Computed values

Task: estimate the B3LYP result for Rb(H₂SeO₃)(HSeO₃) (space group P2₁2₁2₁).
Answer: unit-cell parameter a 6.109 angstrom, unit-cell parameter b 6.625 angstrom and unit cell dimension c 18.287 angstrom
When it is measured, a = 5.899, b = 6.243, c = 17.909 Å (diffraction, on the paper's own axes).

Task: estimate the RPBE result for rock-salt uranium mononitride.
Answer: unit-cell parameter a 4.897 angstrom
Measurements on it find a = 4.89 Å.

Q: What does r2SCAN+D4 give for strontium boride (SrB₆) (space group Pm3̄m)?
A: The unit-cell parameter a is 4.177 angstrom.
Experiment gives it a = 4.2 Å (CaB6 type (D21)).

Task: estimate the PBEsol result for BaLa₂ZnO₅ (space group I4/mcm).
Answer: unit-cell parameter a 6.837 angstrom and unit cell dimension c 11.515 angstrom
In experiments on it, a = 6.91, c = 11.598 Å (tetragonal, x-ray powder Rietveld refinement).

Q: What does PBE0 give for CsCl-type CsBr (space group Pm-3m)?
A: The unit-cell parameter a is 4.351 angstrom.
As measured, CsBr (Pm-3m) has a = 4.29 Å (cubic CsCl type, quoted experimental value).

Q: What does MS2 give for MnPSe3 (space group R-3)?
A: The unit-cell parameter a is 6.358 angstrom and the unit cell dimension c is 21.317 angstrom.
Experimentally, it has a = 6.387, c = 19.996 Å (rhombohedral layered van der Waals, hexagonal setting, diffraction).

Q: What does r2SCAN give for Ba2NiWO6 (space group Fm-3m)?
A: The unit-cell parameter a is 8.070 angstrom.
Experimentally, it has a = 8.067 Å (powder XRD).

Task: estimate the rev-vdW-DF2 result for HfMo2 (space group Fd-3m).
Answer: unit-cell parameter a 7.528 angstrom
Experiment gives HfMo2 (Fd-3m) a = 7.577 Å (diffraction).

Task: estimate the r2SCAN+rVV10 result for CsCl-type ScPt.
Answer: unit-cell parameter a 3.272 angstrom
Measurements on it find a = 3.27 Å (CsCl type).

Q: What does r2SCAN+rVV10 give for vysotskite (palladium(II) sulfide) (space group P4₂/m)?
A: The unit-cell parameter a is 6.447 angstrom and the unit cell dimension c is 6.613 angstrom.
As measured, PdS (P42/m) has a = 6.443, c = 6.623 Å (tetragonal).

Q: What does r2SCAN give for orthorhombic Ni₄B₃?
A: The unit-cell parameter a is 11.835 angstrom, the unit-cell parameter b is 2.981 angstrom and the unit cell dimension c is 6.512 angstrom.
In the lab, Ni4B3 (Pnma) shows a = 11.954, b = 2.982, c = 6.568 Å (diffraction, on the paper's own axes).

Q: What does optB88-vdW give for cubic gadolinium(III) oxide?
A: The unit-cell parameter a is 10.826 angstrom.
When it is measured, a = 10.813 Å.

Task: estimate the r2SCAN+D4 result for Ca₂AlNbO₆ (space group P2₁/c).
Answer: unit-cell parameter a 5.348 angstrom, unit-cell parameter b 5.414 angstrom, unit cell dimension c 9.277 angstrom and β 125.08 degrees
Measurements on Ca2AlNbO6 (P21/c) find a = 5.377, b = 5.416 Å (295 K, neutron powder diffraction, on the paper's own axes).

Task: estimate the revTPSS result for C15 ZrCo2 (space group Fd-3m).
Answer: unit-cell parameter a 6.810 angstrom
Experiment gives it a = 6.95 Å (C15).

Q: What does PBEsol give for calcite-type ferric borate?
A: The unit-cell parameter a is 4.609 angstrom and the unit cell dimension c is 14.345 angstrom.
In the lab, it shows a = 4.626, c = 14.496 Å (calcite structure).

Q: What does r2SCAN+D3 give for pyrochlore lanthanum hafnium oxide (space group Fd3̄m)?
A: The unit-cell parameter a is 10.748 angstrom.
As measured, it has a = 10.792 Å (polycrystal, 295 K, synchrotron X-ray diffraction).

Task: estimate the PBEsol result for cubic perovskite CsCaCl3 (space group Pm-3m).
Answer: unit-cell parameter a 5.349 angstrom
When it is measured, a = 5.399 Å (cubic perovskite, 260 K, neutron powder diffraction).

Task: estimate the optB86b-vdW result for Cu2CoSnS4 (space group I-42m).
Answer: unit-cell parameter a 5.381 angstrom and unit cell dimension c 10.627 angstrom
Experimentally, it has a = 5.402, c = 10.805 Å (stannite, 300 K).

Q: What does RPBE give for Ti2AlN (space group P63/mmc)?
A: The unit-cell parameter a is 3.013 angstrom and the unit cell dimension c is 13.737 angstrom.
As measured, it has a = 2.989, c = 13.614 Å (H phase, 298 K).

Task: estimate the PBE result for cubic yttrium(III) oxide.
Answer: unit-cell parameter a 10.657 angstrom
In experiments on it, a = 10.6 Å.

Q: What does HSE06 give for LaV₂Al₂₀ (space group Fd3̄m)?
A: The unit-cell parameter a is 14.514 angstrom.
Measurements on it find a = 14.622 Å (diffraction).

Q: What does SCAN give for beta-tripotassium hexafluoroaluminate (space group I4/m)?
A: The unit-cell parameter a is 13.190 angstrom and the unit cell dimension c is 8.524 angstrom.

Task: estimate the revPBE+D3 result for tetragonal gadolinium dicarbide.
Answer: unit-cell parameter a 3.682 angstrom and unit cell dimension c 6.222 angstrom
Experiment gives it a = 3.718, c = 6.275 Å (diffraction).

Task: estimate the SCAN result for terbium orthophosphate (TbPO₄) (space group I4₁/amd).
Answer: unit-cell parameter a 6.896 angstrom and unit cell dimension c 6.027 angstrom
Experimentally, it has a = 6.941, c = 6.07 Å (zircon).

Q: What does revPBE give for orthorhombic copper(II) telluride (remark: it relaxed far from the starting structure)?
A: The unit-cell parameter a is 3.289 angstrom, the unit-cell parameter b is 4.077 angstrom and the unit cell dimension c is 10.433 angstrom.
In the lab, CuTe (Pmmn) shows a = 3.15 Å (powder X-ray diffraction, on the paper's own axes).

Q: What does PBE0 give for cerussite (lead(II) carbonate) (space group Pnma)?
A: The unit-cell parameter a is 6.222 angstrom, the unit-cell parameter b is 5.186 angstrom and the unit cell dimension c is 8.505 angstrom.
In the lab, PbCO3 (Pnma) shows a = 5.19 Å (oP20, on the paper's own axes).

Q: What does r2SCAN give for ThSi2-type barium digermanide?
A: The unit-cell parameter a is 4.806 angstrom and the unit cell dimension c is 14.779 angstrom.
Experimentally, BaGe2 (I41/amd) has a = 4.769, c = 14.737 Å (diffraction).

Task: estimate the LAK result for ErBiW₂O₉ (space group Pnma).
Answer: unit-cell parameter a 31.964 angstrom, unit-cell parameter b 5.667 angstrom and unit cell dimension c 3.992 angstrom
Experiment gives ErBiW2O9 (Pnma) a = 32.112, b = 5.64, c = 3.958 Å (293 K, diffraction, on the paper's own axes).

Q: What does HSEsol give for Re2C (space group P63/mmc)?
A: The unit-cell parameter a is 2.821 angstrom and the unit cell dimension c is 9.749 angstrom.
Experimentally, it has a = 2.842, c = 9.858 Å (powder XRD).

Q: What does r2SCAN+rVV10 give for Na2In2SiS6 (space group Cc)?
A: The unit-cell parameter a is 12.020 angstrom, the unit-cell parameter b is 7.758 angstrom, the unit cell dimension c is 12.213 angstrom and the β is 108.63 degrees.

Task: estimate the r2SCAN+D4 result for hafnium tin carbide MAX phase.
Answer: unit-cell parameter a 3.322 angstrom and unit cell dimension c 14.408 angstrom
In the lab, it shows a = 3.32, c = 14.388 Å.

Q: What does LAK give for Rh₂FeSn (space group I4/mmm)?
A: The unit-cell parameter a is 4.217 angstrom and the unit cell dimension c is 7.086 angstrom.
When it is measured, a = 4.15, c = 6.912 Å (tetragonally distorted Heusler, 293 K).